Calculated properties

NaCl-type NpTe by PET-OMat-S (machine-learned potential) => average volume per atom 30.2 A^3/atom
MnN2W (space group #194) by PBEsol+SOC => net magnetic moment μ 0.62 μB per atom
K3Rb3H4Br2 (space group C2) by HSE06 => calculated band-gap energy 4.50 eV
NO2SrTa (space group #26), uniaxial [010] strain of +2%, laterally clamped by PBEsol => median of the optical transition energies 5.566 eV, energy relative to the unstrained structure 4.385 meV/atom, applied uniaxial stress (σ > 0 for tension) 5.478 GPa
AgGdS2 (space group #109) by r2SCAN => hole effective mass (harmonic mean over directions) 0.570 m₀, largest atomic spin magnetic moment 6.947 Bohr magnetons
wurtzite-derived BeN2Si, ε_[010] = -0.8%, uniaxial by PBEsol => energy relative to the unstrained structure 0.755 meV/atom, applied uniaxial stress (σ > 0 for tension) -3.483 GPa
C13H10N4O5 (space group #5), external pressure of 2 GPa by rVV10 (remark: doubtful) => me* 2.81 m₀
BrFeN3O3 (space group #186) by r2SCAN+rVV10 (remark: doubtful) => hole effective mass (harmonic mean over directions) 3.765 m₀
Co3Eu2RuSi4 (space group #21), ε_[010] = +3%, uniaxial by r2SCAN => net magnetic moment μ 1.37 μB per atom
BiSe2 (space group C2/m), -2.4% uniaxial strain along [010] by r2SCAN+D3(BJ) => me* 0.22 m₀
Cd6HgS2Te8Zn3 (space group #1) by r2SCAN => hole effective mass (harmonic mean over directions) 0.430 m₀
AuNbS3 (space group #11) by HSE12 => calculated band-gap energy 0.76 eV
Li2O (space group Pnma), +1.5% uniaxial strain along [001], other dimensions held by PBEsol (remark: doubtful) => hole effective mass (harmonic mean over directions) 1.505 m₀
Al3InSTe5 (space group #8), external pressure of 1.5 GPa by LDA (remark: doubtful) => hole effective mass (harmonic mean over directions) 0.636 m₀
Mo4ReS9Te (space group Cm), -0.8% biaxial strain in the (001) plane by HSE03 => net magnetic moment μ 0.04 μB per atom
AlCl6Cs2Tl (space group #225), using the Cs2TlRhCl6 cell parameters by HSE06 => calculated band-gap energy 4.76 eV
In2Pd (space group #140) by HSE06 => average volume per atom 20.7 A^3/atom
2H-WS2 (space group P63/mmc), +1.2% shear strain between [1-100] and [0001] by r2SCAN+D3(BJ) => energy relative to the unstrained structure 0.137 meV/atom, shear stress τ 0.202 GPa
Hf4NbMoSe6Te6 (space group P1) by rVV10 => density of states within about 0.4 eV of the Fermi energy 0.419 states/eV per atom, DOS spin polarization near EF 0.67 %, largest atomic spin magnetic moment 0.575 Bohr magnetons
AlCoInSe4 (space group #82) by PBEsol => average volume per atom 24.6 A^3/atom
GdCu2P2 (space group I4/mmm) by r2SCAN (remark: doubtful: it includes the strain energy of another functional's geometry) => formation energy -0.72 eV/atom
Al3Fe2 (space group #139) by MACE-MPA-0 (machine-learned potential) => formation energy -0.33 eV/atom
AgAuZnSiS4 (space group I-4) by evGW0@r2SCAN => calculated direct gap Eg,dir 1.999 eV
Mg2Ni2Si3 (space group #12), external pressure of 8 GPa by r2SCAN => average volume per atom 13.1 A^3/atom
Al2FeIr2MnZr2 (space group #115) by r2SCAN+rVV10 (remark: doubtful) => lowest ω_opt(Γ) (< 0 if imaginary) 86.23 cm-1
α-F2Kr, external pressure of 2 GPa by LDA => lowest ω_opt(Γ) (< 0 if imaginary) 180.8 cm-1
IrRh4 (space group #87) by BLYP => density of states within about 0.2 eV of the Fermi energy 1.444 states/eV per atom
21R-CSi, ε_[1-100] = -2%, uniaxial by PBEsol => average volume per atom 10.2 A^3/atom [expt.: unstrained CSi (P3m1): volume = 10.34 Å³/atom (diffraction)]
Cu3Pt (space group #221), -2% equibiaxial strain in (110) by EAM (force field) => average volume per atom 11.6 A^3/atom
Al4BiP3 (space group #121), using the Ga4P3Bi cell parameters by PBEsol => Voigt–Reuss–Hill shear modulus 38.61 GPa, Hill Young's modulus EH 99.34 GPa, C11 112.7 GPa, C12 59.97 GPa, C13 60.44 GPa
AuIn (space group #62), ε_[100] = +1.2%, uniaxial by r2SCAN => average volume per atom 21.3 A^3/atom
GaMn2Ta (space group #123), biaxially strained by +3.6% in the (001) plane, cell otherwise fixed by PBEsol => mean nearest-neighbour distance 2.632 angstrom, distance from tantalum to the closest atom in its first coordination shell 2.632 angstrom, distance from tantalum to the furthest atom in its first coordination sphere 3.151 angstrom